Calculated properties

cubic ZnY2S4 [Fd-3m] / PBEsol / lattice constant a: 10.86 Å / density: 3.850 g/cm³ / mean distance to the nearest neighbour: 2.466 Å / mean distance from Zn to its 4 nearest neighbours: 2.371 Å
monoclinic Ge3Si3N8 [Pm], Ge-site Al (site 2 of 3), 1 of 6 replaced / PBEsol / lattice constant a: 7.867 Å / lattice constant b: 2.986 Å / lattice constant c: 7.828 Å / mean distance from the doped site to its 4 nearest neighbours: 1.836 Å / change in volume per atom: 0.308 %
Zn3S2Se [I-4m2], under -1.5% of biaxial strain in the (001) plane / PBEsol / lattice constant a: 3.794 Å / lattice constant c: 16.62 Å
1T-NbS2 [P-3m1], at a (0001) biaxial strain of +1% / PBE+D3(BJ) / lattice constant a: 3.350 Å / lattice constant c: 5.716 Å; vs experiment: NbS2 (P-3m1): a = 3.42, c = 5.938 Å (film, 293 K, synchrotron powder XRD)
CuAlGeSe4 [I-4], Hg substituting for Al, 1 in 5 / PBEsol / lattice constant a: 5.454 Å / lattice constant c: 10.76 Å / mean distance from the doped site to its 4 nearest neighbours: 2.629 Å / change in volume per atom: 0.663 %
trigonal BiSbTe2 [P3m1], Sb-site Se (site 1 of 3), 1 of 9 replaced / PBE+D3(BJ) / lattice constant a: 4.275 Å / lattice constant c: 24.73 Å / mean distance from the doped site to its 3 nearest neighbours: 2.855 Å / change in volume per atom: -0.786 %
zinc-blende InSb [F-43m] / LDA / lattice constant a: 6.461 Å / density: 5.827 g/cm³ / mean distance to the nearest neighbour: 2.798 Å / shortest distance between two atoms: 2.798 Å; vs experiment: a = 6.48 Å (300 K), density = 5.775 g/cm³ (cubic, 300 K)
2H-GaSb, Ga-site Ge, 12.5% Ge-doped / r2SCAN / lattice constant a: 4.356 Å / lattice constant c: 7.119 Å / mean distance from the doped site to its 4 nearest neighbours: 2.722 Å / change in volume per atom: 1.242 %
Ga3PAsSb [P3m1] / LDA / lattice constant a: 4.022 Å / lattice constant c: 9.886 Å
tetragonal ZrHfO4 [I-4m2] / PBE / lattice constant a: 4.027 Å / lattice constant c: 10.69 Å / density: 6.393 g/cm³ / mean distance to the nearest neighbour: 2.079 Å / shortest distance between two atoms: 2.076 Å
tetragonal Ga4Sb3Bi [P-4m2], Sb-site P (site 2 of 2), 1 of 12 replaced / PBE / lattice constant a: 4.411 Å / lattice constant c: 12.41 Å / mean distance from the doped site to its 4 nearest neighbours: 2.474 Å / change in volume per atom: -2.176 %
rhombohedral Al2PAs [R3m], Al-site Ge (next to 3 As and 1 P), +0.5% biaxial strain in the (0001) plane (cubic {111}), 1 in 14 substituted / PBEsol / lattice constant a: 3.961 Å / lattice constant c: 19.26 Å / mean distance from the doped site to its 4 nearest neighbours: 2.450 Å / change in volume per atom: -0.150 %
hexagonal AlAuS2 [P63/mmc] / PBE / lattice constant a: 3.576 Å / lattice constant c: 14.33 Å
orthorhombic InAl3Sb2As2 [Pmm2] / PBEsol / lattice constant a: 4.246 Å / lattice constant b: 4.267 Å / lattice constant c: 12.03 Å
trigonal MoTiN2 [P3m1], N-site P (site 4 of 4), 6.25% P-doped / PBE / lattice constant a: 2.910 Å / lattice constant c: 11.21 Å / mean distance from the doped site to its 6 nearest neighbours: 2.331 Å / change in volume per atom: 3.266 %
monoclinic Cd8SSe7 [Pm] / LDA / lattice constant a: 10.07 Å / lattice constant b: 4.231 Å / lattice constant c: 10.08 Å / β of the conventional cell: 93.33 °
monoclinic PtSnS4 [P2/m], S-site As (next to 1 Pt and 2 Sn), doped with 12.5% As, biaxially strained by -2.25% in the (001) plane ({10-10} in parent hexagonal indices) / PBE+D3(BJ) / lattice constant a: 5.181 Å / lattice constant b: 3.547 Å / lattice constant c: 6.419 Å / mean distance from the doped site to its 3 nearest neighbours: 2.646 Å / change in volume per atom: 1.628 %
trigonal GaScYN3 [P3m1], Ga-site Sn, 1 of 4 replaced / PBEsol / lattice constant a: 3.232 Å / lattice constant c: 7.821 Å / mean distance from the doped site to its 6 nearest neighbours: 2.226 Å / change in volume per atom: 1.663 %
Zr4AgCu [C2/m] / PBEsol / lattice constant a: 11.81 Å / lattice constant b: 3.216 Å / lattice constant c: 6.461 Å / density: 7.541 g/cm³ / mean distance to the nearest neighbour: 2.876 Å / β of the conventional cell: 105.8 °
TaNbP2 [Imm2] / PBEsol / lattice constant a: 3.307 Å / lattice constant b: 3.320 Å / lattice constant c: 11.30 Å / density: 8.991 g/cm³ / mean distance to the nearest neighbour: 2.514 Å / shortest distance between two atoms: 2.513 Å
monoclinic AlGaSc2O6 [Cm], O-site Cl (next to 1 Al, 1 Ga and 2 Sc), 1 of 24 replaced / r2SCAN / lattice constant a: 12.05 Å / lattice constant b: 3.062 Å / lattice constant c: 6.477 Å / mean distance from the doped site to its 4 nearest neighbours: 2.514 Å / change in volume per atom: 3.509 %
WMoS4 [P-3m1] / r²SCAN+D3(BJ) / lattice constant a: 3.168 Å / lattice constant c: 24.76 Å
tetragonal Tl2SbBi [P4/mmm], Bi-site Se, 1 of 8 replaced / PBEsol / lattice constant a: 4.657 Å / lattice constant c: 5.328 Å / mean distance from the doped site to its 12 nearest neighbours: 3.398 Å / change in volume per atom: -1.189 %
Ta3Ti2C5 [C2/m] / PBEsol / lattice constant a: 10.29 Å / lattice constant b: 3.108 Å / lattice constant c: 7.606 Å / β of the conventional cell: 119.5 °